First-principles data

[GFN1-xTB (tight binding)] monoclinic Ga₃AlP₂As₂ (Cm, monoclinic), at 3 GPa: atomic volume = 21.7 Å^3/atom
[PET-OMAD-S (machine-learned potential)] N-niobium(V) oxide, +1.5% biaxial strain in the (100) plane: atomic volume = 14.3 Å^3/atom [lab value: unstrained Nb2O5 (C2/c): volume 11.91 Å³/atom (diffraction)]
[DFT (r2SCAN)] tetragonal TaAu₃Te₄ (P4̄2m, tetragonal): atomic volume = 28.9 Å^3/atom
[BEEF-vdW] cubic SnAu₃ (Fm3̄m, cubic): atomic volume = 20.6 Å^3/atom
[PET-OMat-S (machine-learned potential)] trigonal cesium hexafluoromanganate(IV) (Cs₂MnF₆) (P3̄m1, trigonal), +1% biaxial strain in the (0001) plane: atomic volume = 19.6 Å^3/atom
[non-SCC DFTB (tight binding)] SiO2 (P1), -1% uniaxial strain along [100]: atomic volume = 16.1 Å^3/atom [lab value: unstrained SiO2 (P1): volume 14.74 Å³/atom (diffraction)]
[DFT (LDA)] orthorhombic SNF₃ (Pnma, orthorhombic), at 6 GPa: atomic volume = 10.8 Å^3/atom
[hybrid DFT (HSE06)] cubic RhV₄Nb (F4̄3m, cubic), +1.5% uniaxial strain along [001]: atomic volume = 14.1 Å^3/atom